Simulation summary

crystal	symmetry	system	theory	remark	result	experimental value
W₃Ge	Pm-3n	-	r²SCAN-L	-	density of states within about 0.4 eV of the Fermi level 0.467 states/eV per atom	-
NaLiTa₂O₆	R3	2:2 superlattice	hybrid DFT (HSE06)	-	mean electron mass 0.75 m_e	-
HfVS₄	P-3m1	-	rVV10	-	density of states within about 0.4 eV of the Fermi level 0.428 states/eV per atom; spin polarisation near the Fermi level 79.38 %; largest spin moment on one atom 1.044 μB	-
Po3Bi2	-	sheet, two layers, turned 180°, Po over Po	HSE06+D3	-	lattice constant a 4.445 Å; mean distance to the nearest neighbour 3.162 Å; height between the outermost atoms 19.29 Å; spacing of the two layers' centres 11.55 Å	-
germanium arsenide (GeAs)	I4mm	-	r²SCAN+rVV10	-	volume 20.2 Å³/atom	-
CuInSeS	Pmm2	3:3 superlattice	PET-MAD-S 1.6 (machine-learned potential)	-	energy of formation -0.60 eV/atom	-
Ni3Pt	I4/mmm	-	EAM (force field)	-	volume 11.5 Å³/atom	-
TaIr₃	P6₃/mmc	-	DFT (r2SCAN)	-	energy of formation -0.73 eV/atom	-
FrKAu₂Te₂	P-3m1	-	MS-B86bl	-	energy of formation -0.68 eV/atom	-
Pd₃Se	Cmcm	-	hybrid DFT (HSE06)	-	energy of formation -0.35 eV/atom	-
Ti3Pb	Pm-3n	-	HSE03	-	net moment 0.92 μB/atom	-
α-uranium disilicide	-	-	optB86b-vdW	-	theoretical band gap 0.00 eV	-
zinc cyanamide (ZnCN₂)	R-3m	-	r²SCAN+D3(BJ)	-	theoretical band gap 2.50 eV	ZnCN2 (I-42d): band gap 4.32 eV (indirect gap)
Cr₄AsP	P4/mmm	1:1 superlattice	DFT (LDA)	not the ground state	energy of formation 0.16 eV/atom	-
Ti4GeC2P	P-6m2	-	v2-sregTM	-	density of states within about 0.4 eV of the Fermi level 0.402 states/eV per atom	-
Y₃ZrIr₄	P4/mmm	-	PET-OMAD-S (machine-learned potential)	-	volume 18.9 Å³/atom	-